First-principles data

## CsCl-type cobalt monosilicide, -2.25% (001) biaxial strain
DFT (PBEsol) results
remark: without LO-TO splitting
highest phonon wavenumber at q = 0 (without LO–TO splitting): 291 1/cm
experimental value: unstrained CoSi (P213): highest zone-centre phonon 420 cm⁻¹ (single crystal, infrared reflectivity)